Simulation summary

Crystal, Space group, Case, Method, Mean atomic volume [Å3/atom], observed
Cd1 Hf4 N3, P63/mmc, -, r²SCAN, 14.1, -
Fe1 Ge3 La1, I4mm, -, r²SCAN, 19.3, "volume 19.01 Å³/atom (295 K, diffraction)"
AgCdInPo3, C2221, -, r2SCAN+rVV10, 37.0, -
Ca2 O6 Sb1 Y1, R-3, -, r²SCAN, 13.4, -
B8 Mn3 Mo3, Pmm2, -, r²SCAN, 9.1, -
Ac1 Au2 Cd4, I4/mmm, -, r²SCAN, 22.5, -
Zn2SnO4, P4122, -, HSEsol, 11.3, -
Bi1 Na1 Rh1, P4/nmm, -, r²SCAN, 23.1, -
As1 Cl5 Cs2, I4mm, -, r2SCAN+rVV10, 33.2, -
Mn1 O4 W1, P2/c, -, r2SCAN+U, 11.6, volume 11.50 Å³/atom (diffraction)
Ba1 Sb2 Zn2, Pnma, -, r2SCAN+rVV10, 27.4, -
Al1 Ga1 Se1 Te2, Cc, -, HSE, 29.8, -
Y2Ni21B6, Fm-3m, no spin, r²SCAN, 10.2, -
Ga3W(NO2)4(NO3)16, P1, -, r²SCAN, 13.3, -
Ge1 Ru3, P4/mmm, -, r²SCAN, 13.6, -
BiSe2, C2/m, -, r2SCAN+D4, 28.1, -
Nb1 S4 Se2 Ta2, Cmcm, -, vdW-DF3-opt2, 19.8, -
Li1 O4 Si1 Tm1, Pnma, -, HSE, 11.7, -
Gd1 P5, P21/m, -, r²SCAN, 20.7, volume 20.33 Å³/atom (diffraction)
Nb1 S24 Ti7, Cm, -, r2SCAN+rVV10, 18.6, -
cubic pyrochlore Sc2Ge2O7, -, -, r²SCAN, 10.1, -
N3 Ti4, C2/m, -, r²SCAN, 10.8, -
F48 Pd8 Pt7 Sn1, R-3, -, r2SCAN0, 13.2, -
Ca7Zn24PtO32, P1, -, B3LYP, 13.4, -
C1 Ta2 Zr1, Cmmm, -, r2SCAN+rVV10, 16.1, -
α-SnS, -, -, optB86b-vdW, 24.4, volume 24.19 Å³/atom (diffraction)
zinc-blende ZnSe, -, -, r2SCAN+rVV10, 22.5, volume 22.55 Å³/atom (diffraction)
Ba1 Cu2 S4 Si1, P3121, -, HSE, 21.2, -
Ge1 K2 O1 S2, Cmc21, -, r²SCAN, 25.8, -
orthorhombic LaTaO4, -, -, HSE, 13.7, volume 13.61 Å³/atom (diffraction)
Cr1 H3 Na1 O6 Rb2, R3, spin-restricted, r²SCAN, 12.1, -
B4 W1 Y1, Pbam, spin-restricted, r2SCAN+rVV10, 10.6, -